Calculated properties

## ZnIn2Se4 (space group Ama2)
DFT-PBEsol results
density: 5.488 g/cm³
mean distance to the nearest neighbour: 2.515 Å
lattice constant a: 8.033 Å
lattice constant b: 8.017 Å
lattice constant c: 11.48 Å
measured: ZnIn2Se4 (defect chalcopyrite, I-4): density = 5.44 g/cm³

## ZnCdS2O8 (space group Amm2)
DFT-PBEsol results
density: 4.323 g/cm³
mean distance to the nearest neighbour: 1.586 Å
lattice constant a: 6.557 Å
lattice constant b: 6.444 Å
lattice constant c: 6.726 Å
mean distance from the Zn site to its 8 nearest neighbours: 2.381 Å

## face-centered cubic tin
DFT-PBE results
density: 7.009 g/cm³
mean distance to the nearest neighbour: 3.413 Å
lattice constant a: 4.827 Å
shortest distance from Sn to another atom: 3.413 Å
measured: Sn (phase not stated): density = 7.3 g/cm³ (293 K, higher of two allotrope values)

## WO3 (space group Pm-3m)
DFT (LDA) results
density: 7.221 g/cm³
mean distance to the nearest neighbour: 1.882 Å
measured: WO3 (P21/c): density = 7.16 g/cm³ (specific gravity)

## nickel monosilicide (space group Pmmn)
DFT-PBEsol results
density: 6.376 g/cm³
mean distance to the nearest neighbour: 2.334 Å
lattice constant a: 2.945 Å
lattice constant b: 3.281 Å
lattice constant c: 4.678 Å
shortest distance from Ni to another atom: 2.334 Å
measured: a = 3.027 Å (powder XRD, on the paper's own axes); NiSi (B31 (MnP type), Pnma): density = 5.86 g/cm³

## Ta3MoO6 (space group R3)
DFT-PBEsol results
density: 10.95 g/cm³
mean distance to the nearest neighbour: 2.088 Å
lattice constant a: 4.825 Å
lattice constant c: 16.57 Å
mean distance from the Ta site to its 6 nearest neighbours: 2.111 Å

## Zr3Nb2WN6 (space group Cmmm)
DFT-PBEsol results
density: 9.131 g/cm³
mean distance to the nearest neighbour: 2.215 Å
lattice constant a: 4.442 Å
lattice constant b: 13.35 Å
lattice constant c: 4.462 Å
mean distance from the Zr site to its 6 nearest neighbours: 2.226 Å

## PbGeSi4N8 (space group I-4)
DFT-PBE results
density: 5.309 g/cm³
mean distance to the nearest neighbour: 1.784 Å
lattice constant a: 6.750 Å
lattice constant c: 6.923 Å
mean distance from the Pb site to its 4 nearest neighbours: 2.088 Å

## boron phosphide (space group P-6m2)
rev-vdW-DF2 results
density: 2.175 g/cm³
mean distance to the nearest neighbour: 1.853 Å
lattice constant a: 3.210 Å
lattice constant c: 7.150 Å
mean distance from the P site to its 3 nearest neighbours: 1.853 Å
measured: BP (F-43m): density = 2.9 g/cm³

## ScAlN2 (space group R3m)
DFT-PBE results
density: 3.281 g/cm³
mean distance to the nearest neighbour: 1.961 Å
lattice constant a: 3.277 Å
lattice constant c: 16.32 Å
mean distance from the Al site to its 4 nearest neighbours: 1.964 Å

## indium monotelluride (space group Fm-3m), -3.6% isotropic strain within the (001) plane
DFT-PBEsol results
density: 7.181 g/cm³
mean distance to the nearest neighbour: 2.970 Å
shortest distance from In to its first shell of neighbours: 2.970 Å
longest distance from In to its first shell of neighbours: 3.178 Å
strain normal to the (001) plane: 3.172 %
measured: unstrained InTe (I4/mcm): density = 6.29 g/cm³ (298 K)

## hexagonal indium nitride
DFT-PBEsol results
density: 6.940 g/cm³
mean distance to the nearest neighbour: 2.153 Å
lattice constant a: 3.532 Å
lattice constant c: 5.707 Å
mean distance from the In site to its 4 nearest neighbours: 2.155 Å
measured: density = 6.88 g/cm³ (wurtzite, 300 K), a = 3.533, c = 5.693 Å (300 K)

## cubic Ba2BiTaO6 (space group Fm-3m), -0.5% isotropic strain within the (110) plane
DFT-PBEsol results
density: 8.015 g/cm³
mean distance to the nearest neighbour: 2.221 Å
shortest distance from Bi to its first shell of neighbours: 2.294 Å
longest distance from Bi to its first shell of neighbours: 2.308 Å
strain normal to the (110) plane: 0.476 %

## TeCrO6 (space group Amm2)
rev-vdW-DF2 results
density: 4.268 g/cm³
mean distance to the nearest neighbour: 1.768 Å
lattice constant a: 7.138 Å
lattice constant b: 5.481 Å
lattice constant c: 5.482 Å
mean distance from the Te site to its 6 nearest neighbours: 1.933 Å

## CsO3Cl (space group R3m)
DFT (r2SCAN) results
density: 3.661 g/cm³
mean distance to the nearest neighbour: 1.841 Å
lattice constant a: 6.432 Å
lattice constant c: 8.217 Å
mean distance from the Cs site to its 9 nearest neighbours: 3.269 Å
measured: density = 3.57 g/cm³, a = 6.424, c = 8.254 Å

## InBSCl4 (space group F-43m)
DFT-PBEsol results
density: 3.017 g/cm³
mean distance to the nearest neighbour: 2.340 Å
lattice constant a: 8.704 Å
mean distance from the Cl site to its first shell of neighbours: 1.832 Å

## CaMnS3 (space group I4/m)
DFT-PBE results
density: 3.353 g/cm³
mean distance to the nearest neighbour: 2.456 Å
lattice constant a: 5.862 Å
lattice constant c: 11.02 Å
mean distance from the S site to its 2 nearest neighbours: 2.425 Å

## TaWN2 (space group P-6m2)
DFT-PBE results
density: 15.31 g/cm³
mean distance to the nearest neighbour: 2.214 Å
lattice constant a: 2.913 Å
lattice constant c: 5.797 Å
mean distance from the W site to its 6 nearest neighbours: 2.209 Å

## Al5GaN6 (space group P3m1)
DFT (r2SCAN) results
density: 3.782 g/cm³
mean distance to the nearest neighbour: 1.896 Å
lattice constant a: 3.118 Å
lattice constant c: 15.05 Å
mean distance from the Al site to its 4 nearest neighbours: 1.894 Å

## Ag2TaNbO6 (space group P4/m)
DFT-PBE results
density: 7.796 g/cm³
mean distance to the nearest neighbour: 2.116 Å
lattice constant a: 5.589 Å
lattice constant c: 3.994 Å
mean distance from the Ag site to its 8 nearest neighbours: 2.681 Å

## TaHfC2 (space group P-6m2)
DFT (r2SCAN) results
density: 12.78 g/cm³
mean distance to the nearest neighbour: 2.243 Å
lattice constant a: 5.227 Å
lattice constant c: 6.320 Å
mean distance from the Hf site to its first shell of neighbours: 2.412 Å
measured: Ta0.5Hf0.5C (alloy, rock salt, Fm-3m): density = 13.6 g/cm³ (X-ray diffraction)

## cobalt (space group Fd-3m)
DFT-PBE results
density: 8.543 g/cm³
mean distance to the nearest neighbour: 2.431 Å
lattice constant a: 6.502 Å
shortest distance from Co to another atom: 2.299 Å
measured: Co (α): density = 8.9 g/cm³ (293 K)

## zinc blende aluminum phosphide (space group F-43m)
DFT-PBE results
density: 2.305 g/cm³
mean distance to the nearest neighbour: 2.385 Å
lattice constant a: 5.507 Å
mean distance from the Al site to its 4 nearest neighbours: 2.385 Å
measured: density = 2.38 g/cm³ (zincblende), a = 5.42 Å (zinc blende)

## Sc5GaN6 (space group P2/m)
DFT-PBEsol results
density: 4.811 g/cm³
mean distance to the nearest neighbour: 2.197 Å
lattice constant a: 5.444 Å
lattice constant b: 3.133 Å
lattice constant c: 7.660 Å
β of the conventional cell: 90.76 °